Calculated properties

In the lab, unstrained ZrH (P42/mmc) shows a volume of 13.01 Å³/atom (diffraction). When γ-zirconium monohydride (+1.6% biaxial strain in the (001) plane) is calculated with DFT (PBEsol), the volume is 12.9 Å³/atom.

We ran r²SCAN+rVV10 on trigonal ordered Ge0.25Sn0.75S1.75Te0.25 [P3m1, trigonal] and found that its density of states within about 0.4 eV of the Fermi level is 0.161 states/eV per atom.

When hexagonal NbS4W [P-6m2, hexagonal] is calculated with TASK, the density of states within about 0.2 eV of the Fermi level is 0.427 states/eV per atom.

We ran SCAN+rVV10 on Heusler Co2GaHf and found that its density of states within about 0.4 eV of the Fermi level is 0.427 states/eV per atom, its spin polarisation near the Fermi level is 40.98 % and its largest spin moment on one atom is 0.760 μB.

When hexagonal ordered Zr0.75Ti0.25Sb [P-6m2, hexagonal] (P-6m2 order with 0% unlike pairs) is calculated with HSE06 hybrid DFT, the theoretical band gap is 0.00 eV.

When monoclinic AgAu6Nb [C2/m, monoclinic] is calculated with r2SCAN meta-GGA, the volume is 17.5 Å³/atom.

As measured, unstrained Si3N4 (P63/m) has a volume of 10.39 Å³/atom (150 K, diffraction). When willemite-II Si3N4 [I-43d] (+0.5% biaxial strain in the (001) plane) is calculated with MACE-MPA-0+D3(BJ) (machine-learned potential), the volume is 9.6 Å³/atom.

When orthorhombic calcium disulfide (CaS2) [Pna2_1, orthorhombic] is calculated with r2SCAN meta-GGA (remark: doubtful), the hole mass (harmonic mean over directions) is 0.733 m_e.

We ran WC on trigonal O2PTi3 [P-3m1, trigonal] and found that its theoretical band gap is 0.00 eV.

We ran r²SCAN+D3(BJ) on monoclinic HInS [Pm, monoclinic] (+2% uniaxial strain along [001]) and found that its volume is 22.4 Å³/atom.

We ran HSE06 hybrid DFT on trigonal Mg5Pb3S8 [P3m1, trigonal] and found that its theoretical smallest direct gap is 1.898 eV.

When monoclinic Ag5Pd4 [C2/m, monoclinic] (-0.75% biaxial strain in the (001) plane) is calculated with r2SCAN meta-GGA, the longest distance from Ag to its first shell of neighbours is 2.867 Å and the strain normal to the (001) plane is 0.903 %.

When YGaF6 [Fm-3m] is calculated with AM05, the volume is 17.0 Å³/atom.

When tetragonal FeGaTi [I4mm, tetragonal] is calculated with PET-OMat-S (machine-learned potential), the lowest optical phonon at the zone centre (negative if imaginary) is 169.9 cm⁻¹.

We ran DFT (PBEsol) on cubic GeLiRhTi [F-43m, cubic] and found that its volume is 13.4 Å³/atom.

When tetragonal Au2Cr [I4/mmm, tetragonal] is calculated with MN15-L, the net magnetic moment is 0.00 μB/atom.

We ran PET-OMat-S (machine-learned potential) on Ca2VInAl2S8 [P-42m] (remark: without LO-TO splitting) and found that its highest zone-center phonon frequency is 463 cm-1.

We ran vdW-DF-cx on tetragonal ordered Mg0.5Cd0.5TlF3 [P4/mmm, tetragonal] and found that its theoretical band gap is 3.67 eV.

We ran r²SCAN+D3(BJ) on monoclinic ReSe3TeV [Pm, monoclinic] (-1% biaxial strain in the (001) plane) and found that its volume is 21.3 Å³/atom.

When monoclinic MoS3SeV [Pm, monoclinic] is calculated with rVV10, the formation energy is -0.79 eV/atom.

When rhombohedral Al2As7Ga4In [R3m, rhombohedral] is calculated with optPBE-vdW (remark: doubtful: it includes the strain energy of another functional's geometry), the formation energy is -0.36 eV/atom.

When triclinic HO5PZn2 [P-1, triclinic] is calculated with DFT (PBEsol), the mean electron effective mass is 0.41 m_e.

We ran SevenNet-0 (machine-learned potential) on rhombohedral Li3SSe3Ta [R3m, rhombohedral] and found that its formation energy is -1.05 eV/atom.

When cubic Ca3OZn [Pm-3m, cubic] (-1% biaxial strain in the (110) plane) is calculated with BEEF-vdW, the volume is 22.8 Å³/atom.